Er2CdS4 in Fd-3m | OFR2 | volume: 24 Å³ per atom [experimental value: volume 24.42 Å³/atom (diffraction)]
orthorhombic Ag2SO4 in Fddd | PBE0 | volume: 14 Å³ per atom [experimental value: volume 13.40 Å³/atom (diffraction)]
rutile-type cobaltous fluoride | r2SCAN meta-GGA | volume: 12 Å³ per atom [experimental value: volume 11.68 Å³/atom (293 K, diffraction)]
Ba3Ta2Se9 in P21/c | optB86b-vdW | volume: 28 Å³ per atom [experimental value: volume 28.37 Å³/atom (273 K, diffraction)]
GdNi in Cmcm | vdW-DF-cx | volume: 20 Å³ per atom [experimental value: volume 20.66 Å³/atom (diffraction)]
zinc-blende gallium mononitride | HSE06+D3 | volume: 11 Å³ per atom [experimental value: GaN (P63mc): volume 11.52 Å³/atom (diffraction)]
Zr2Ga in I4/mcm | r2SCAN+rVV10 | volume: 20 Å³ per atom [experimental value: volume 20.39 Å³/atom (diffraction)]
PbSiO3 in P2/c | rVV10 | volume: 15 Å³ per atom [experimental value: volume 14.93 Å³/atom (diffraction)]
spinel MnFe2O4 in Fd-3m | r2SCAN+rVV10 | volume: 11 Å³ per atom [experimental value: volume 10.96 Å³/atom (diffraction)]
ilmenite-type magnesium titanium trioxide | vdW-DF3-opt2 | volume: 10 Å³ per atom [experimental value: volume 10.26 Å³/atom (diffraction)]
Na2Ti2As2O in I4/mmm | SCAN | volume: 18 Å³ per atom
CaZn2 in Imma | r2SCAN0 | volume: 21 Å³ per atom
Zn3P2S8 in P-4n2 | HSE06+D3 | volume: 21 Å³ per atom [experimental value: volume 21.31 Å³/atom (diffraction)]
apatite pentacalcium fluoride triphosphate | RPBE | volume: 13 Å³ per atom [experimental value: volume 12.51 Å³/atom (diffraction)]
NbAu2 in P6/mmm | MS2 | volume: 17 Å³ per atom [experimental value: volume 16.69 Å³/atom (diffraction)]
K2WO4 in C2/m | vdW-DF-cx | volume: 18 Å³ per atom [experimental value: volume 18.36 Å³/atom (diffraction)]
LaRhO3 in Pnma | AM05 | volume: 12 Å³ per atom [experimental value: volume 12.43 Å³/atom (294 K, diffraction)]
barium nickel tungstate in Fm-3m | optB88-vdW | volume: 13 Å³ per atom [experimental value: volume 13.11 Å³/atom (diffraction)]
hexagonal erbium disilicide | r2SCAN meta-GGA | volume: 18 Å³ per atom
BaMn2P2 in I4/mmm | vdW-DF3-opt2 | volume: 18 Å³ per atom [experimental value: volume 21.29 Å³/atom (diffraction)]
eitelite Na2Mg(CO3)2 | DFT-LDA | volume: 10 Å³ per atom [experimental value: volume 10.52 Å³/atom (diffraction)]
tetragonal potassium azide | r2SCAN+D4 | volume: 16 Å³ per atom [experimental value: volume 16.62 Å³/atom (diffraction)]
T1-pentamolybdenum trisilicide | PET-OMat (a learned potential that was trained on PBE), at its own relaxed structure and not DFT's | volume: 14 Å³ per atom [experimental value: volume 14.17 Å³/atom (diffraction)]
beryllium aluminium oxide in Pnma | DFT (PBE) | volume: 8 Å³ per atom [experimental value: volume 8.12 Å³/atom (298 K, diffraction)]
magnesite (magnesium carbonate) in R-3c | revPBE+D3 | volume: 9 Å³ per atom [experimental value: volume 9.30 Å³/atom (diffraction)]
RbPb2Br5 in I4/mcm | r2SCAN+D4 | volume: 33 Å³ per atom [experimental value: volume 32.05 Å³/atom (diffraction)]
CuCd(SeO3)2 in P21/c | DFT (PBEsol) | volume: 14 Å³ per atom [experimental value: volume 14.13 Å³/atom (293 K, diffraction)]
NaSi3BO8 in P-1 | MS2 | volume: 11 Å³ per atom [experimental value: volume 11.33 Å³/atom (diffraction)]
orthorhombic holmium orthocobaltite | DFT (PBE) | volume: 10 Å³ per atom [experimental value: volume 10.27 Å³/atom (diffraction)]
chromium aluminium carbide MAX phase in P63/mmc | r2SCAN+rVV10 | volume: 11 Å³ per atom
C15 LaRh2 | HSE06 hybrid DFT | volume: 18 Å³ per atom [experimental value: volume 18.49 Å³/atom (diffraction)]
lanthanum(III) phosphate in P21/c | r2SCAN0 | volume: 13 Å³ per atom [experimental value: volume 12.79 Å³/atom (diffraction)]